Calculated properties

LiC in Immm, +4.5% biaxial strain in the (001) plane; PBE+D3; calculated minimum direct energy gap: 3.778 eV
WMoO$_{6}$ in Pmm2, No. 25; GW (G0W0@PBE); calculated E$_{g}$: 0.9 eV
aluminum monosulfide (AlS), nanosheet, fixed GaS cell; r2SCAN meta-GGA; ionisation energy: 6.3 eV
zinc-blende manganese mononitride, (110) in-plane biaxial strain of +2%, no out-of-plane cell relaxation; r2SCAN meta-GGA; lowest optical phonon frequency at Γ (imaginary shown as negative): 488.2 cm⁻¹
zinc-blende cadmium telluride, fixed HgTe cell; DFT (PBE); shear modulus (VRH average): 13.45 GPa; isotropic Young's modulus in the Voigt–Reuss–Hill (VRH) scheme: 35.43 GPa; second-order elastic constant C$_{11}$: 43.59 GPa; second-order elastic constant C$_{12}$: 26.79 GPa; second-order elastic constant C$_{44}$: 18.42 GPa [experiment: unstrained CdTe (F-43m): shear modulus 14.2 GPa, C44 20.44 GPa (single crystal, 293 K, ultrasonic); unstrained CdTe (zincblende, F-43m): Young's modulus 37 GPa, C11 53.51 GPa (298 K), C12 36.81 GPa (298 K)]
NbW$_{3}$C$_{2}$N$_{2}$ in Pmm2, No. 25, (001) in-plane biaxial strain of +2%; DFT (PBEsol); atomic volume: 11 A^3/atom
MgTe2 in P63/mmc; r2SCAN meta-GGA; atomic volume: 33 A^3/atom [experiment: MgTe2 (Pa-3): volume 28.89 Å³/atom (diffraction)]
HfZr$_{2}$TiO$_{8}$ in Cm, No. 8, (010) in-plane biaxial strain of +0.75%; PET-OMat-S+D3(BJ) (machine-learned potential); energy relative to the unstrained structure: 1.500 meV atom⁻¹; average in-plane stress (tensile positive): 2.326 GPa
β-cobalt; MEAM (force field); shear modulus (VRH average): 88.34 GPa; isotropic Young's modulus in the Voigt–Reuss–Hill (VRH) scheme: 230.2 GPa; second-order elastic constant C$_{11}$: 279.3 GPa; second-order elastic constant C$_{12}$: 152.3 GPa; second-order elastic constant C$_{44}$: 110.2 GPa; Poisson's ratio from the Hill-averaged bulk and shear moduli: 0.303 [experiment: Young's modulus 199.7 GPa (β (fcc), 298 K), C11 225 GPa (298 K), C12 160 GPa (298 K), C44 92 GPa (298 K), Poisson's ratio 0.337 (β (fcc), 298 K); Co (P63/mmc): shear modulus 76.3 GPa]
Hf$_{5}$Ge$_{3}$ in P6$_{3}$/mcm, No. 193, (10$\bar{1}$0) in-plane biaxial strain of -0.5%; AM05; D(E) averaged from about 0.4 eV below to about 0.4 eV above E$_{F}$: 0.486 states/eV per atom
EuPtCu$_{12}$ in Fm$\bar{3}$c, No. 226; PBE+U; largest local magnetic moment (spin contribution): 6.710 Bohr magnetons
MnCoF4 in Cmmm, -1.6% uniaxial strain along [100]; MACE-MPA-0 (machine-learned potential); energy relative to the unstrained structure: 1.245 meV atom⁻¹; uniaxial stress (tension positive): -1.892 GPa
BaLa$_{2}$FeO$_{6}$ in R$\bar{3}$, No. 148; PET-OMat-S (machine-learned potential) (remark: without LO-TO splitting); highest phonon wavenumber at q = 0 (without LO–TO splitting): 494 cm⁻¹
YVCu$_{2}$Si$_{4}$ in P4mm, No. 99; DFT (PBEsol); formation energy from the elements: -0.4 eV atom⁻¹
CoNiSn2 in Pmm2; DFT-LDA; D(E) averaged from about 0.2 eV below to about 0.2 eV above E$_{F}$: 0.634 states/eV per atom; mean carrier speed at the Fermi energy: 2.890 10⁵ m/s; near-E$_{F}$ spin polarization: -43.52 %; largest local magnetic moment (spin contribution): 0.343 Bohr magnetons
MoS2, sheet; RPBE; reciprocal of the direction-averaged inverse hole effective mass: 2.634 mₑ
Ti$_{3}$Ta$_{3}$C$_{4}$N$_{2}$ in P4mm, No. 99, sheared by +2.4% between the [110] and [001] axes; PET-OMat-S (machine-learned potential); energy relative to the unstrained structure: 2.523 meV atom⁻¹; shear stress: 3.227 GPa
WSSe, nanosheet; SCAN (remark: doubtful: it includes the strain energy of another functional's geometry); formation energy from the elements: -0.5 eV atom⁻¹
quartz (silicon dioxide) in P3$_{2}$21, No. 154, +3% strain applied along the [1$\bar{1}$00] axis; r2SCAN meta-GGA (remark: without LO-TO splitting); highest phonon wavenumber at q = 0 (without LO–TO splitting): 1167 cm⁻¹ [experiment: unstrained SiO2 (P3221): highest zone-centre phonon 1157 cm⁻¹ (1.5 K, infrared reflectivity fit)]
YLuTa$_{2}$O$_{8}$ in P2, No. 3, (010) in-plane biaxial strain of +1.2%; DFT (PBEsol); effective mass of electrons: 1.79 mₑ
monoclinic ZrO2 in P21/c, +1.5% biaxial strain in the (001) plane; DFT-LDA (remark: doubtful); effective mass of electrons: 1.44 mₑ
Li2TaNbO6 in R3, -1.2% biaxial strain in the (0001) plane; DFT (PBE); strain component in the direction normal to (0001): 0.680 %
Ge$_{2}$SSe, nanosheet, both in-plane lattice constants changed by +4.8%; WC; ionisation energy: 5.2 eV
SnGeBi$_{4}$Se$_{8}$ in C2/m, No. 12; GFN1-xTB (tight binding); bulk modulus K: 54 GPa
AlB3N4 in P-43m, +1.5% uniaxial strain along [111]; GW (G0W0@PBEsol); calculated minimum direct energy gap: 5.049 eV
zinc silicon nitride (ZnSiN$_{2}$) in P3m1, No. 156, (11$\bar{2}$0) in-plane biaxial strain of +2%; HSE06@PBE; calculated minimum direct energy gap: 1.804 eV
MnSb$_{2}$F$_{12}$, nanosheet, in-plane uniaxial ε = +1.5%, ⊥ shortest lattice translation, other dimensions kept constant; HSE03; ionisation energy: 9.9 eV
TaNbBi$_{2}$ in Pc, No. 7; DFT (PBEsol); average of the 6 shortest interatomic distances from the Bi site: 2.856 angstrom
PTaC$_{2}$ in P3m1, No. 156; DFT-LDA (remark: doubtful: it includes the strain energy of another functional's geometry); formation energy from the elements: 0.4 eV atom⁻¹
PtNiAl$_{2}$ in P2$_{1}$, No. 4, (010) in-plane biaxial strain of +1.6%, no out-of-plane cell relaxation; DFT (PBE); energy relative to the unstrained structure: 8.156 meV atom⁻¹; average in-plane stress (tensile positive): 5.682 GPa
cubic rhenium trioxide in Pm$\bar{3}$m, No. 221; DFT (PBE) (remark: doubtful); atomic volume: 14 A^3/atom [experiment: volume 13.02 Å³/atom (diffraction)]
rock-salt LiCl in Fm-3m, +2% biaxial strain in the (111) plane; HSE06 hybrid DFT; calculated minimum direct energy gap: 7.535 eV [experiment: unstrained LiCl (NaCl structure, Fm-3m): band gap 9.4 eV]